compound; symmetry; system; method; remark; V/N [A^3/atom]; experimental value
YScC; P2/m; +1.6% uniaxial strain along [010]; r²SCAN; -; 20.6; -
AgBSe2; C2/c; -; r2SCAN+rVV10; doubtful: it relaxed to a cell whose proportions differ from the given one's by over 8%; 19.7; -
Ca2CuO3; Immm; -; GGA-PBEsol; -; 12.2; volume = 12.56 Å³/atom (diffraction)
TiAg3; I4/mmm; -; EAM (force field); -; 17.3; -
SnGe5C2; Cmm2; at 6 GPa; PET-OMat-S (machine-learned potential); doubtful: it relaxed to a cell whose proportions differ from the given one's by over 8%; 17.5; -
In2NAs; P3m1; +3% biaxial strain in the (10-10) plane; PET-MAD-S 1.6 (machine-learned potential); -; 22.2; -
Si2STeSe2; Cm; -; rVV10; -; 29.5; -
Cd3Hg2STe4; Imm2; -; r²SCAN; -; 33.1; -
Cu2CaSnSSe3; Cm; -; r²SCAN; -; 24.8; -
Sc4Zr3TiIn4; C2/m; -; GGA-PBEsol; -; 21.4; -
CsLaSeTe; R3m; -; r2SCAN+D3(BJ)-ATM+SOC; -; 39.4; -
Mg3ZnS4; P-43m; -; PET-OMat-S+D3(BJ) (machine-learned potential); -; 21.5; -
AlN; R3m; at 5 GPa; MEAM (force field); -; 10.2; AlN (P63mc) at ambient pressure: volume = 10.43 Å³/atom (diffraction)
Hf3Nb3Au2; R32; -; r2SCAN+rVV10; -; 18.7; -
Fr2MoCuI6; Fm-3m; at 0.5 GPa; r2SCAN+rVV10; not the ground state; 36.5; -
Fe5Ga; Cmmm; -0.8% biaxial strain in the (001) plane; HSE; -; 12.7; -